Compound; Symmetry; System; Functional; Remark; Result; experiment
NbTiGe2; Pmmm, orthorhombic; lattice parameters set to HfTiGe2 values; AM05; -; DOS near E_F (about ±0.4 eV) 0.627 states/eV per atom; -
Zr2WMoN4; Cm, monoclinic; (001)-plane biaxial strain: -0.5%; PBEsol; -; calculated VBM–CBM gap 0.0 eV; -
In4As3N; P-43m, cubic; -; LDA; doubtful: differences from other cells or methods may come from unequal k-meshes, smearings or other settings; "H_V (empirical estimate) 3.996 GPa; polycrystalline longitudinal sound velocity 4.215 km s⁻¹; polycrystalline transverse sound velocity 2.094 km s⁻¹; θ_D from elastic constants 242.5 K"; -
ordered Ta0.5Nb0.5Co3; P4/mmm, tetragonal; (001)-plane biaxial strain: +0.8%; PBEsol; -; relative change in the (001) interplanar spacing -0.752 %; -
gallium tantalate (GaTaO4); Cmc2_1, orthorhombic; (010)-plane biaxial strain: -2%; PBE; -; "unit cell dimension a 3.653 Å; cell parameter along the b axis 16.46 Å; unit cell dimension c 5.068 Å; mass density 6.857 g/cm^3; nearest-neighbor distance averaged over all atoms 1.901 Å; smallest first-neighbour distance of gallium 1.907 Å"; -
Bi2Te3-type indium(III) telluride; -; -; vdW-DF-C09; -; DOS near E_F (about ±0.2 eV) 0.277 states/eV per atom; -
NaSrIn3P4; P-43m; -; MACE-MPA-0+D3(BJ) (machine-learned potential); -; "polycrystalline longitudinal sound velocity 4.146 km s⁻¹; polycrystalline transverse sound velocity 1.654 km s⁻¹; θ_D from elastic constants 185.1 K"; -
Na2Ag3Cl5; C2/m; -3% biaxial strain in the (100) plane; r2SCAN+D3(BJ)-ATM; -; calculated VBM–CBM gap 2.3 eV; -
ordered K0.6Na0.4Br; I4/mmm, tetragonal; -; PBEsol; -; hole eff. mass (directional harmonic avg.) 1.297 m_e; -
Mo2IrCu; Pmm2, orthorhombic; pressurized to 2 GPa; PBEsol; -; "d_max from Ir to its first coordination shell 2.786 Å; relative change in volume ΔV/V_0 -0.684 %"; -
CrSBr; Pmmn; at 2 GPa; LDA; -; mean atomic volume 20 Å3/atom; -
Mn2Co5Pt3; P3m1; -; PBEsol; doubtful; net magnetic moment μ 0.2 μB per atom; -
La2ScIn9; P-3m1, trigonal; (0001)-plane biaxial strain: +2%; PBEsol; -; "DOS near E_F (about ±0.4 eV) 0.505 states/eV per atom; mean in-plane stress σ_∥ (positive = tensile) 2.012 GPa"; -
In4TeSe2S; R3m, rhombohedral; (0001)-plane biaxial strain: -0.75%; MACE-MPA-0+D3(BJ) (machine-learned potential); -; mean atomic volume 30 Å3/atom; -
CoNi2Cu3Sn2; Pm, monoclinic; uniaxial strain ∥ [100]: -3%; MACE-MPA-0 (machine-learned potential); -; mean atomic volume 13 Å3/atom; -
ordered Sn0.5Ge0.5O; P4/nmm, tetragonal; (001)-plane biaxial strain: +1.5%; LDA; -; mean atomic volume 15 Å3/atom; -
TaW2; Fmmm; +0.75% biaxial strain in the (001) plane; SevenNet-0 (machine-learned potential); -; mean atomic volume 17 Å3/atom; -
Mg3Ag4In; R-3m, rhombohedral; -; revTPSS; -; DOS near E_F (about ±0.2 eV) 0.252 states/eV per atom; -
HfZrMo4N6; P312, trigonal; (0001)-plane biaxial strain: -1%; PBEsol; -; "DOS near E_F (about ±0.4 eV) 0.309 states/eV per atom; strain energy 4.336 meV per atom; mean in-plane stress σ_∥ (positive = tensile) -6.750 GPa"; -
rock-salt LiBr; Fm-3m; -; r2SCAN; -; calculated VBM–CBM gap 6.0 eV; band gap 7.6 eV
CsLiSnN2; P-4m2, tetragonal; -; PET-OMat-S (machine-learned potential); without LO-TO splitting; ω_max(Γ) 510 cm⁻¹; -
HfB12; Fm-3m; -; rSCAN; -; calculated VBM–CBM gap 0.0 eV; -
ordered Sn0.5Ge0.25Si0.25; Pmm2, orthorhombic; -; PBEsol; -; DOS near E_F (about ±0.2 eV) 0.068 states/eV per atom; -
chromium(III) selenide (Cr2Se3); R-3, rhombohedral; -; PBEsol; -; "unit cell dimension a 6.135 Å; unit cell dimension c 16.93 Å; mass density 6.154 g/cm^3; nearest-neighbor distance averaged over all atoms 2.484 Å; smallest first-neighbour distance of selenium 2.483 Å; d_max from Se to its first coordination shell 2.503 Å"; "a = 6.25, c = 17.28 Å (diffraction); Cr2Se3 (M (monoclinic, I2/m), C2/m): density 5.84 g/cm³ (X-ray density)"
BiVC2; P3m1, trigonal; -; PBE+D3(BJ); -; heat of formation 0.9 eV per atom; -
Ni2SO; P4/mmm, tetragonal; -; CHGNet 0.3.0 (machine-learned potential); -; mean atomic volume 12 Å3/atom; -
rutile hafnium oxide; -; -; optB88-vdW; -; mean atomic volume 12 Å3/atom; HfO2 (P21/c): volume 11.53 Å³/atom (diffraction)
K2ZrWO6; P4/mmm, tetragonal; pressurized to 3 GPa; r2SCAN; -; relative change in volume ΔV/V_0 -1.714 %; -
Au2PbSb2; Cmcm; -; PBE; -; heat of formation 0.2 eV per atom; -
Sc2LuAlO6; R3, rhombohedral; -; SevenNet-0 (machine-learned potential); without LO-TO splitting; ω_max(Γ) 633 cm⁻¹; -
Si3Ge2Sn; Imm2, orthorhombic; -; PBE; -; mean atomic volume 24 Å3/atom; -
WSSe; -; sheet; HSE06@PBE; -; electron affinity 3.4 eV; -